DFT results

- SnGe3 [R3m]: optPBE-vdW density of states within about 0.2 eV of the Fermi energy 0.060 states/eV per atom
- MoPd2Cu [I4/mmm, tetragonal]: vdW-DF-C09 density of states within about 0.2 eV of the Fermi energy 0.819 states/eV per atom, Fermi velocity averaged over the Fermi surface 2.926 10⁵ m/s
- MnBi2FeO6 [R-3, rhombohedral]: DFT (PBEsol) magnetic moment per atom 0.70 Bohr magnetons per atom
- C4H8N2S2 [C2/c], at 2 GPa: rVV10 harmonic mean of the directional hole effective masses 2.403 m0
- Mn2Rh3Sb [P-3m1], +3% biaxial strain in the (0001) plane: DFT (PBEsol) average in-plane stress (tensile positive) 9.732 GPa
- tellurobismuthite (Bi2Te3), +2.4% uniaxial strain along [0001], other dimensions held: HLE17 effective mass of electrons 0.15 m0 [expt.: unstrained Bi2Te3 (tetradymite, R-3m): electron mass = 0.58 m_e (density-of-states)]
- Zr4MoN5 [R-3m, rhombohedral]: DFT (PBEsol) density of states within about 0.2 eV of the Fermi energy 0.444 states/eV per atom
- NpRu2Si2 [I4/mmm, tetragonal]: DFT (PBEsol) a 4.107 Å, c lattice constant 9.538 Å, crystallographic density Dx 10.22 g/cm3, average distance from each atom to its closest neighbor 2.521 Å [expt.: a = 4.136, c = 9.545 Å (diffraction)]
- Hf2Ge [I4/mcm, tetragonal], +1% uniaxial strain along [001]: r2SCAN meta-GGA mean atomic volume 19.3 Å3/atom
- HNiTe2 [Pmn21, orthorhombic]: BEEF-vdW density of states within about 0.2 eV of the Fermi energy 0.331 states/eV per atom
- Co5Pd4Ni [P3m1, trigonal], +2% uniaxial strain along [1-100]: PET-OMat-S (machine-learned potential) mean atomic volume 13.0 Å3/atom
- PtTi [P213, cubic]: DFT (PBEsol) mean atomic volume 15.7 Å3/atom [expt.: PtTi (Pm-3m): volume = 16.26 Å³/atom (diffraction)]
- CoCuAl6 [P-6m2, hexagonal]: DFT (PBEsol) E_form -0.16 eV/atom
- C10H14FeN4O12 [P-1, triclinic], at 8 GPa: HSE06 hybrid DFT largest on-site spin moment 3.588 μ_B
- Rb2MnH4 [I4/mmm, tetragonal]: PBEsol+DMFT (remark: not the ground state) max. long-lived d moment (PM state) 3.721 μ_B, largest instantaneous d-shell magnetic moment 3.823 μ_B
- Sb4Te3 [R-3m, rhombohedral]: LDA (VWN) computed Eg 0.00 eV
- Cs2NaTiCl6 [Fm-3m], at 6 GPa: DFT-LDA magnetic moment per atom 0.10 Bohr magnetons per atom
- PdCoNiSi6 [Imm2, orthorhombic]: MACE-MPA-0 (machine-learned potential) softest optical mode frequency at q = 0 (negative if unstable) 78.84 cm-1
- ZnTa2O6 [P42/mnm]: DFT (PBEsol) refractive index at a wavelength of 193 nm 1.611, zero-frequency electronic refractive index (directional average) 2.386, Δn (ne − no) 0.078
- ordered Sr0.8Ca0.2Te [R-3m, rhombohedral], on the lattice of Ba4CaTe5: TM effective mass of electrons 0.40 m0
- SnWO5 [C2, monoclinic]: r2SCAN meta-GGA effective mass of electrons 1.30 m0
- Sn3Cd4S3Se4 [R3m, rhombohedral]: DFT (PBEsol) crystallographic density Dx 6.316 g/cm3, average distance from each atom to its closest neighbor 2.818 Å, a 4.011 Å, c lattice constant 68.93 Å, avg. NN distance at the Cd site (6 neighbors) 2.789 Å
- Sr4IrAg3 [R-3m]: r2SCAN+rVV10 E_form -0.17 eV/atom
- chalcopyrite CdSnAs2, -1.5% biaxial strain in the (001) plane: mBEEF E_strain 3.248 meV per atom, average in-plane stress (tensile positive) -1.090 GPa